{"formula": "C12H12S4", "sg": "P21/c, monoclinic", "case": "at 1 gigapascals", "xc": "PET-MAD-S 1.6+D3(BJ) (machine-learned potential)", "remark": "without LO-TO splitting", "highest-frequency Γ mode without LO–TO splitting [cm⁻¹]": 3112}
{"formula": "tin indium selenide (Sn3In2Se6)", "sg": "P-31m, trigonal", "xc": "HSE06", "near-Fermi-level density of states (DOS, window half-width ≈ 0.4 eV) [states/eV per atom]": 0.141}
{"formula": "Ag2CdGeSSe3", "sg": "Amm2, orthorhombic", "xc": "PBEsol", "computed E_gap [eV]": 0.00}
{"formula": "rubidium iridium sulfide (Rb4IrS4)", "sg": "C2/m, monoclinic", "xc": "PBEsol", "remark": "not the ground state", "density [g/cm³]": 3.934, "average nearest-neighbour interatomic distance [Å]": 2.734, "lattice constant a [Å]": 10.45, "unit-cell parameter b [Å]": 7.644, "c lattice constant [Å]": 7.112, "∠(a, c) of the conventional cell [°]": 100.2}
{"formula": "Pb3Sn2Se5", "sg": "I4/mmm", "case": "+1% biaxial strain in the (001) plane", "xc": "HSE06", "computed minimum direct energy gap [eV]": 0.219}
{"formula": "alpha-tetrathiafulvalene (C6H4S4)", "case": "at 0.5 gigapascals", "lab value": "C6H4S4 (P21/c) at ambient pressure: volume 13.85 Å³/atom (98 K, diffraction)", "xc": "r²SCAN+rVV10", "V/N [Å^3/atom]": 13.0}
{"formula": "gallium bismuth nitride (Ga4Bi3N)", "sg": "Pm-3m, cubic", "xc": "r²SCAN", "formation enthalpy [eV atom⁻¹]": 0.69}
{"formula": "N5Nb6O", "sg": "I4/mmm, tetragonal", "xc": "r²SCAN", "lattice constant a [Å]": 6.061, "c lattice constant [Å]": 8.296, "density [g/cm³]": 7.012, "average nearest-neighbour interatomic distance [Å]": 2.097}
{"formula": "Ti-Zn-Ga compound Ti2ZnGa3", "sg": "Cmmm, orthorhombic", "xc": "OFR2", "computed E_gap [eV]": 0.00}
{"formula": "ordered Ge0.8Sn0.2S0.2Te0.4Se0.4", "sg": "C2/m, monoclinic", "xc": "r²SCAN", "mean bond length between the Ge site and its 6 nearest neighbours [Å]": 2.932}
{"formula": "ordered Cu2Hf0.5Zr0.5Se3", "sg": "Pm, monoclinic", "case": "-0.8% axial strain in the [010] direction", "xc": "r²SCAN+D3(BJ)", "lattice constant a [Å]": 6.982, "unit-cell parameter b [Å]": 3.726, "c lattice constant [Å]": 9.969, "density [g/cm³]": 6.500, "average nearest-neighbour interatomic distance [Å]": 2.462, "smallest first-neighbour distance of selenium [Å]": 2.439}
{"formula": "aluminum titanium oxide (Al2Ti2O7)", "sg": "Fd-3m, cubic", "xc": "PBEsol", "computed E_gap [eV]": 0.43}